DFT results

Task: estimate the r²SCAN+rVV10 result for Sr₃Sc₂O₅I₂ in I4/mmm, No. 139.
Answer: compression modulus 47 GPa

Task: estimate the DFT-r2SCAN result for norsethite barium magnesium carbonate in R3̄m, No. 166.
Answer: compression modulus 81 GPa
Experimentally, BaMg(CO3)2 (R-3c) has a bulk modulus of 66.2 GPa (single crystal, single-crystal X-ray diffraction in a diamond-anvil cell).

Task: estimate the DFT-PBE result for NaMoO₃ in Pm3̄m, No. 221.
Answer: compression modulus 195 GPa

Task: estimate the DFT-r2SCAN result for ScMgB in Cmcm.
Answer: compression modulus 62 GPa

Q: What does DFT-r2SCAN give for Mg₂InGaO₅ in P6₃mc, No. 186?
A: The compression modulus is 156 GPa.

Task: estimate the DFT-r2SCAN result for VZnAl2 in P4/mmm.
Answer: compression modulus 131 GPa

Q: What does DFT-r2SCAN give for Nb₂VGeB₄ in P6̄m2, No. 187?
A: The compression modulus is 246 GPa.

Q: What does r²SCAN+rVV10 give for TlNbO₄ in I4₁md, No. 109?
A: The compression modulus is 192 GPa.